Calculated properties

At the OFR2 level, Rb2RuI6 (space group Fm-3m, cubic) (remark: doubtful: it includes the strain energy of another functional's geometry) shows a formation energy from the elements of -0.9 eV per atom.

According to TM, Sr2AlPbBi4 (space group Pmma, orthorhombic) (remark: doubtful: it includes the strain energy of another functional's geometry) has a formation energy from the elements of -0.4 eV per atom.

At the r²SCAN level, V2SiN2S2 (space group P-6m2, hexagonal) shows a formation energy from the elements of -1.0 eV per atom.

At the r2SCAN+rVV10 level, Zr3Zn3N (space group Fd-3m, cubic) shows a formation energy from the elements of -0.9 eV per atom.

At the PET-OMAD-S (machine-learned potential) level, InGaS3 (space group P61, hexagonal) shows a formation energy from the elements of -0.6 eV per atom.

According to PBEsol, La2Sc2O4SeS (space group Amm2, orthorhombic) has a formation energy from the elements of -3.1 eV per atom.

According to r²SCAN, Rb2MgClBr3 (space group Immm, orthorhombic) has a formation energy from the elements of -2.1 eV per atom.

At the r2SCAN+D3(BJ) level, an isolated sheet of NbTeSeI2 (space group C2/m, monoclinic) (1 ML) shows a formation energy from the elements of -0.6 eV per atom.

According to vdW-DF3-opt1, Hf4SbAs2P (space group P-6m2, hexagonal) (remark: doubtful: it includes the strain energy of another functional's geometry) has a formation energy from the elements of -1.0 eV per atom.

According to r²SCAN, SrGa2O4 (space group Fd-3m, cubic) has a formation energy from the elements of -2.2 eV per atom.

According to TM, Cd5SSeTe3 (space group Cm, monoclinic) (remark: doubtful: it includes the strain energy of another functional's geometry) has a formation energy from the elements of -0.4 eV per atom.

At the TM level, Zr3CuP (space group Cmcm, orthorhombic) (remark: doubtful: it includes the strain energy of another functional's geometry) shows a formation energy from the elements of -0.6 eV per atom.

At the r²SCAN level, CsPbI2Br (space group Cmc21, orthorhombic) shows a formation energy from the elements of -1.4 eV per atom.

According to r2SCAN+rVV10, NbPdSi (space group Pnma, orthorhombic) (remark: doubtful: it includes the strain energy of another functional's geometry) has a formation energy from the elements of -0.7 eV per atom.

According to r²SCAN, SrHBr2 (space group Pm) has a formation energy from the elements of -1.9 eV per atom.

According to r²SCAN, Tl2TeCl4I2 (space group I4/m) has a formation energy from the elements of -0.8 eV per atom.

At the HSE06 level, VWTaC3 (space group P3m1) (remark: doubtful: it includes the strain energy of another functional's geometry) shows a formation energy from the elements of -0.3 eV per atom.

At the optB86b-vdW level, Ba3Sr3Ir3AlGa2 (space group Cm, monoclinic) (remark: doubtful: it includes the strain energy of another functional's geometry) shows a formation energy from the elements of -0.4 eV per atom.

At the MACE-MPA-0 (machine-learned potential) level, Zr8Fe3Pt (space group C222) shows a formation energy from the elements of -0.3 eV per atom.

According to PBEsol, Al12CoNi2 (space group C2/m) has a formation energy from the elements of -0.2 eV per atom.

At the r²SCAN level, Sc3TaNb2C6 (space group C2/m, monoclinic) shows a formation energy from the elements of -0.8 eV per atom.

According to MACE-MPA-0 (machine-learned potential), SrMgZn3O5 (space group Cm) has a formation energy from the elements of -1.9 eV per atom.

At the r2SCAN+rVV10 level, ZrTi2V2N5 (space group I4/mmm, tetragonal) shows a formation energy from the elements of -1.6 eV per atom.

At the MACE-MPA-0 (machine-learned potential) level, BaCaPt (space group P4/nmm, tetragonal) shows a formation energy from the elements of -0.7 eV per atom.

At the HSE06 level, Ta6WC7 (space group C2/m, monoclinic) (remark: doubtful: it includes the strain energy of another functional's geometry) shows a formation energy from the elements of -0.6 eV per atom.

According to r2SCAN+SOC, Y2ZnIn (space group P4/mmm) has a formation energy from the elements of -0.5 eV per atom.

At the PBEsol level, Ir3Co4 (space group R3m) shows a formation energy from the elements of 0.1 eV per atom.

At the HSE06 level, Y6AsSe5 (space group C2/m, monoclinic) (remark: doubtful: it includes the strain energy of another functional's geometry) shows a formation energy from the elements of -2.0 eV per atom.

At the r²SCAN level, KNa2Au3C6 (space group C2/m, monoclinic) shows a formation energy from the elements of 0.2 eV per atom.

According to HSE06, CaFePN (space group P4/nmm, tetragonal) (remark: doubtful: it includes the strain energy of another functional's geometry) has a formation energy from the elements of -0.7 eV per atom.

At the r2SCAN+rVV10 level, HfPdAgIn (space group F-43m, cubic) shows a formation energy from the elements of -0.4 eV per atom.

According to r2SCAN+rVV10, RbIO2F2 (space group Pca21, orthorhombic) has a formation energy from the elements of -1.7 eV per atom. Experimentally, it has a formation enthalpy of -875.3 kJ/mol (298 K, solution calorimetry).